r²SCAN gives the point defect Bi(As) (site 2 of 2) in In₇P₂As₂Sb₃ [Cm] (1 in 6) a substitution energy of 0.76 eV.
HLE17 predicts that the point defect Hf(Nb) in chromium titanium niobium nitride (CrTi₂NbN₄) [P2/m] (1 in 4) has a density of states within about 0.4 eV of the Fermi level of 0.521 states/eV per atom, a spin polarisation near the Fermi level of 22.57 %, a net spin moment of the cell of 10.16 μB and a largest spin moment on one atom of 3.017 μB.
r²SCAN gives CsNiBr₃ (cesium nickel bromide) [P6₃/mmc] a volume of 31.1 Å³/atom. In experiments on it, the volume is 29.66 Å³/atom (100 K, diffraction).
MACE-MPA-0 (machine-learned potential) predicts that the neutral point defect Hᵢ in tin zinc selenide (SnZnSe₂) [Pmmn] (32-atom cell, from the pure elements) has a formation energy of 1.34 eV.
r²SCAN gives the point defect Ti(Cd) in zinc blende cadmium sulfide [F4̄3m] (1 in 16) a lattice constant a of 5.874 Å, a mean distance from the doped site to its 4 nearest neighbours of 2.459 Å and a change in volume per atom of -0.458 %.
LDA predicts that the point defect La(Ba) (9-fold site) in BaGe₂ (barium digermanide) [Pnma] (1 in 16) (remark: doubtful: it includes the strain energy of another functional's geometry) has a substitution energy of 0.14 eV.
GGA-PBEsol predicts that ZrPtGe [Pnma] has a formation energy of -1.06 eV/atom.
HSEsol predicts that the (100) face of europium rhodium germanide (EuRh₂Ge₂) [I4/mmm] (6.2 Å film) has a work function of 4.10 eV.